Calculated properties

formula, space group, case, method, volume [Å³ per atom], lab value
antifluorite diiridium phosphide, -, -, DFT (PBE), 14.6, volume 14.19 Å³/atom (diffraction)
wurtzite InN, P63mc, +3% biaxial strain in the (0001) plane, r2SCAN meta-GGA, 16.1, unstrained InN (P63mc): volume 15.39 Å³/atom (diffraction)